Q: What does MS1 give for tetragonal VInO4 (I41/a)?
A: The volume is 11 Å³ per atom.
Measurements on VInO4 (Cmcm) find a volume of 13.53 Å³/atom (diffraction).